Compound & Space group & Case & measured & Functional & Remark & Result \\
\hline
antifluorite dimagnesium carbide & - & - & - & WC & - & volume 13.3 Å³ per atom \\
TiMoN2O2 & C2/m & +1% biaxial strain in the (010) plane & - & GLLB-SC & - & mean electron mass 1.17 electron masses \\
HfZr$_2$SnS$_8$ & C2/m & - & - & PET-OMAD-S (machine-learned potential) & - & lowest optical phonon at the zone centre (negative if imaginary) 44.77 cm⁻¹ \\
B20 cobalt monosilicide & - & +1% biaxial strain in the (001) plane & - & PET-OMAD-S (machine-learned potential) & - & volume 10.7 Å³ per atom \\
zeta′-Au$_5$Sn & - & - & volume = 17.88 Å³/atom (diffraction) & PBE & - & volume 18.9 Å³ per atom \\
cubic PbZrO3 & Pm-3m & - & - & PBE & - & calculated smallest direct gap 2.371 eV \\
Pb3In2O6 & I4/mmm & - & - & PBE & doubtful: it includes the strain energy of another functional's geometry & energy of formation -1.12 eV per atom \\
Cu$_3$Ni & I4/mmm & -1% uniaxial strain along [100] & - & PET-MAD-S 1.6 (machine-learned potential) & - & energy relative to the unstrained cell 0.291 meV/atom; uniaxial stress, positive in tension -0.866 GPa \\
InAlO$_3$ & Pm$\bar{3}$m & - & - & PBE & - & lattice constant a 3.712 Å; density 6.161 g/cm³; mean distance to the nearest neighbour 2.010 Å; shortest distance from In to its first shell of neighbours 2.625 Å; longest distance from In to its first shell of neighbours 2.625 Å \\
SiSn & P3m1 & - & - & GFN1-xTB (tight binding) & - & shear modulus (Hill average) 18.29 GPa; Young's modulus (Hill average) 50.10 GPa; elastic constant C11 88.70 GPa; elastic constant C12 59.22 GPa; elastic constant C13 43.90 GPa; elastic constant C33 103.7 GPa \\
NaBiO$_2$ & C2/c & +1.5% uniaxial strain along [001], other dimensions held & - & PBE & - & mean electron mass 0.45 electron masses \\
CdSb-type zinc monoantimonide & - & - & - & MACE-MPA-0+D3(BJ) (machine-learned potential) & - & lowest optical phonon at the zone centre (negative if imaginary) 32.27 cm⁻¹ \\
Bi$_4$O$_3$S$_3$ & C2 & - & - & HSE06@PBE & - & calculated smallest direct gap 2.006 eV \\
TiNb$_4$CN$_4$ & C2/m & +1% uniaxial strain along [100] & - & PBEsol & - & density of states within about 0.2 eV of the Fermi level 0.417 states/eV per atom; energy relative to the unstrained cell 1.096 meV/atom; uniaxial stress, positive in tension 3.361 GPa \\
CsLiSnN2 & P-4m2 & +1% biaxial strain in the (001) plane, other dimensions held & - & WC & - & calculated smallest direct gap 0.714 eV \\
YSc$_3$AlInN$_6$ & Pmm2 & -0.8% uniaxial strain along [100] & - & MACE-MPA-0 (machine-learned potential) & - & volume 11.8 Å³ per atom \\
Zr2V3Mn & R-3m & - & - & WC & - & volume 15.5 Å³ per atom \\
Ta3WMo3 & R3m & - & - & PET-OMat-S (machine-learned potential) & - & shear modulus (Hill average) 82.73 GPa; Young's modulus (Hill average) 222.0 GPa; elastic constant C11 338.0 GPa; elastic constant C12 179.7 GPa; elastic constant C13 185.2 GPa; elastic constant C33 329.6 GPa \\
NaCl-type cadmium telluride & - & +0.5% biaxial strain in the (001) plane & - & r²SCAN & doubtful & density of states at the Fermi level 0.402 states/eV per atom \\
Mg$_5$HgSTe$_2$Se$_3$ & Cm & +1.2% biaxial strain in the (100) plane & - & PBEsol & - & lattice constant a 15.65 Å; lattice constant b 4.367 Å; lattice constant c 10.35 Å; density 4.130 g/cm³; mean distance to the nearest neighbour 2.591 Å; shortest distance from S to its first shell of neighbours 2.496 Å \\
GdNi$_5$ & P6/mmm & +3% uniaxial strain along [11-20] & unstrained GdNi5 (CaCu5 type, P6/mmm): saturation moment per atom = 1.13 μB (saturation moment per rare earth ion, Ni non-magnetic) & LDA+U & - & net moment 0.99 μB per atom \\
MoSeS & C2/m & -1% biaxial strain in the (100) plane & - & SevenNet-0+D3(BJ) (machine-learned potential) & - & volume 18.7 Å³ per atom \\
Na$_4$SnO$_3$ & Cc & -1.6% biaxial strain in the (100) plane & - & r²SCAN & - & hole mass (harmonic mean over directions) 1.977 m_e; energy relative to the unstrained cell 1.978 meV/atom; mean in-plane stress, positive in tension -1.254 GPa \\
MnFePtPd & Pmmm & - & - & WC & not the ground state & net moment 1.87 μB per atom \\